Calculated properties

wurtzite MgO (space group P63mc), neutral V_O, 48-atom cell; r²SCAN; average nearest-neighbor outward relaxation at the defect site: 0.005 Å; max. displacement of host atoms: 0.033 Å
BiSrS2F (space group P4/nmm); HSE06@PBE; calculated bandgap energy: 1.1 eV; vs lab value: band gap 1.07 eV (tetragonal layered, powder, optical absorption)
Al2In2AsSb3 (space group Pmm2), Cd_In (next to 2 As and 2 Sb), 1 in 8; PBEsol; substitution energy E_sub: 0.6 eV
tantalum oxide (Ta2O5) (space group Cmmm), (010) face, 6.5 Å film; SCAN; ionisation energy: 5.9 eV
CdHgSeTe (space group Pmm2), Sb_Te, 25% Sb; r²SCAN; a: 4.436 Å; unit-cell parameter b: 4.437 Å; c-axis length: 6.523 Å; average distance from the dopant site to its 4 nearest neighbors: 2.750 Å; volume change per atom: -0.569 %
Au2K2GeSe4 (space group Fddd), (010) face, 14.0 Å film; PET-MAD-S 1.6 (machine-learned potential); γ_surf: 0.2 J m-2
palladium platinum cobalt oxide (Pd2PtCo3O6), (100)-oriented film, about 13 Å thick (on the ordered crystal's own axes), with S for the outermost O; r²SCAN; vacuum work function: 5.3 eV
ordered CrI1.5Br1.5, two-dimensional crystal; r²SCAN; harmonic average of the effective mass of holes over crystal directions: 1.288 m_e; maximum local spin moment: 3.137 Bohr magnetons
ordered Ge1.5Si1.5N4 (space group R3), neutral V_Ge, 28-atom cell; PBEsol; average nearest-neighbor outward relaxation at the defect site: -0.016 Å; max. displacement of host atoms: 0.139 Å
lithium sodium silver oxide (LiNaAg2O2) (space group C2/c), Co_Li, 1 in 4; r²SCAN (remark: doubtful: it includes the strain energy of another functional's geometry); substitution energy E_sub: 2.6 eV
ordered Hf0.5Ti0.5N (space group P4/mmm), O_N (next to 2 Hf and 4 Ti), 1 in 16; PBEsol; near-Fermi-level density of states (DOS, window half-width ≈ 0.4 eV): 0.375 states/eV per atom
BiRuO3 (space group R3c), neutral Ru-on-Bi antisite, 30-atom cell; PBEsol; average nearest-neighbor outward relaxation at the defect site: -0.184 Å; max. displacement of host atoms: 0.408 Å